Ga1 In3 S1 Se3 (R3m) / DFT-r2SCAN / calculated minimum direct energy gap: 0.910 eV
P4 Sn3 (P-43m), at 2 GPa / DFT-r2SCAN / a: 5.541 Å / calculated density: 4.686 g cm⁻³ / average nearest-neighbor distance: 2.526 Å / mean distance d_avg of the 3 nearest atoms from the P site: 2.526 Å
Nb2 S1 Se1 Te2 (P3m1), P3m1 order with 20% unlike pairs / rVV10 / ΔEf: -0.7 eV per atom
As2 Cd1 (I4_122), +1.6% biaxial strain in the (100) plane, other dimensions held / DFT-r2SCAN / effective mass of electrons: 0.22 m_0 [observed: unstrained As2 Cd1 (I4122): electron mass = 0.2 m_e]
Al1 Fe1 Mn2 Nb2 (Cmcm) / DFT-HSE06 / calculated E_gap: 0.0 eV
alpha-SnSe (Pnma) / r2SCANh / calculated minimum direct energy gap: 1.555 eV [observed: smallest direct gap = 1.05 eV (orthorhombic layered Pmcn, 300 K, polarised white-light reflection/transmission)]
As5P, sheet / MACE-MPA-0 (machine-learned potential) / frequency of the lowest Γ-point optical mode (negative values denote imaginary frequencies): 25.80 cm⁻¹
Ti5S4Se6 (Cm), Cm order with 47% unlike pairs / vdW-DF-C09 (remark: doubtful: it includes the strain energy of another functional's geometry) / ΔEf: -1.4 eV per atom
Al1 Cu5 Ni2 (C2/m), at 5 GPa / DFT-r2SCAN / a: 8.036 Å / lattice parameter b: 3.510 Å / lattice constant c: 7.006 Å / calculated density: 8.635 g cm⁻³ / average nearest-neighbor distance: 2.466 Å / distance from aluminum to the closest atom in its first coordination shell: 2.461 Å
Ag2 Cu1 Ge1 Se4 (I-4) / SevenNet-l3i5 (machine-learned potential) (remark: without LO-TO splitting) / top zone-centre optical mode: 232 cm⁻¹
Cs2 O7 U2 (C2/m), +0.75% biaxial strain in the (001) plane / DFT-PBEsol (remark: without LO-TO splitting) / top zone-centre optical mode: 763 cm⁻¹
Ru2 Si1 (P6_3/mmc) / AM05 / density of electronic states g(E) within roughly 0.2 eV on either side of the Fermi level: 1.343 states/eV per atom